ScCsCl3 (P63/mmc), fixed CsTiCl3 cell by DFT-PBE => near-Fermi-level density of states (DOS, window half-width ≈ 0.2 eV) 0.414 states/eV per atom
MoSTe (R3m), uniaxial strain ε = +2% along [1-100] by r²SCAN+D3(BJ) (remark: without LO-TO splitting) => highest phonon wavenumber at q = 0 (without LO–TO splitting) 416 cm⁻¹
AuO2 (I41/amd) by MACE-MPA-0 (machine-learned potential) (remark: doubtful: it includes the strain energy of another functional's geometry) => total energy with respect to the Cmcm structure 10.18 meV per atom
CoLaO3 (Imma), -4.5% biaxial strain parallel to (010), zero out-of-plane strain by CHGNet 0.3.0 (machine-learned potential) => total energy per atom referenced to zero strain 33.85 meV per atom, mean biaxial stress (tension positive) -13.33 GPa
L10 FeNi by PET-OMat-S (machine-learned potential) => volume per atom 11.2 Å³ per atom [experiment: volume 11.49 Å³/atom (diffraction)]
Al2InN3 (Cm), (010) plane strained biaxially by -1.2% by DFT-PBE => computed band gap 1.86 eV
HfGeSi (P2), P = 8 GPa by MACE-MPA-0 (machine-learned potential) => volume per atom 16.1 Å³ per atom
CsBr (Fm-3m), fixed CsCl cell by PBE+D3(BJ) => average electron effective mass 0.36 m₀
Ga4InP4Sb (R3m) by DFT (r2SCAN) (remark: doubtful: so small a gap may close between the k-points) => computed band gap 0.05 eV
NaLaZr2O6 (Pmma), Pmma order with 33% unlike pairs by DFT-PBE => volume per atom 13.7 Å³ per atom
FeLiCl4 (Cmmm) by DFT-PBE (remark: not the ground state) => formation enthalpy -1.06 eV/atom
ZrVS4, sheet by DFT (r2SCAN) => magnetization M 0.17 μB per atom